DFT results

## tolbachite (CuCl₂)
RPBE results
Cu spin magnetic moment ms: 0.49 μB
measured: ordered moment = 0.5 μB (for Cu, at 2 K, by neutron diffraction, on a powder)

## Ba₂YCu₃O₇ (Pmmm, No. 47)
LAK results
Cu spin magnetic moment ms: 0.53 μB

## BaEr₂CuO₅ (Pnma, No. 62)
PBE+D3 results
remark: 4f moments left out
Cu spin magnetic moment ms: 0.54 μB

## triclinic CuWO4 (P-1)
HSE06 results
Cu spin magnetic moment ms: 0.77 μB
measured: ordered moment = 0.67 μB (for Cu)

## monoclinic CuO (C2/c)
LDA results
Cu spin magnetic moment ms: 0.00 μB
measured: ordered moment = 0.65 μB (for Cu)

## CuSO4·5H2O (P-1)
vdW-DF3-opt2 results
Cu spin magnetic moment ms: 0.69 μB

## green phase BaTm₂CuO₅
PBE0 results
remark: 4f moments left out
Cu spin magnetic moment ms: 0.71 μB

## CuSO₄ (Pnma, No. 62)
r²SCAN+D4 results
Cu spin magnetic moment ms: 0.71 μB
measured: ordered moment = 0.8 μB (CuSO4 type, for Cu, neutron diffraction)

## brown phase BaNd₂CuO₅
PBEsol results
remark: 4f moments left out
Cu spin magnetic moment ms: 0.54 μB

## CuAl₂O₄ (Fd-3m, No. 227)
optB86b-vdW results
Cu spin magnetic moment ms: 0.62 μB

## Ba₂YCu₄O₈ (Cmmm, No. 65)
vdW-DF3-opt2 results
Cu spin magnetic moment ms: 0.00 μB

## Ca₂CuO₃ (Immm, No. 71)
r²SCAN+D4 results
Cu spin magnetic moment ms: 0.48 μB
measured: ordered moment = 0.1 μB (for Cu, approximate value)

## T′-Nd2CuO4 (I4/mmm)
HSE06 results
remark: 4f moments left out
Cu spin magnetic moment ms: 0.66 μB
measured: ordered moment = 0.4 μB (single crystal, for Cu, 78 K, neutron diffraction)

## Cu₃CdTi₄O₁₂ (Im-3, No. 204)
r2SCAN results
Cu spin magnetic moment ms: 0.64 μB

## monoclinic CuF2 (P21/c)
PBEsol results
Cu spin magnetic moment ms: 0.60 μB
measured: ordered moment = 0.75 μB (monoclinic distorted rutile, for Cu, neutron powder diffraction)

## trippkeite CuAs₂O₄
r2SCAN results
Cu spin magnetic moment ms: 0.69 μB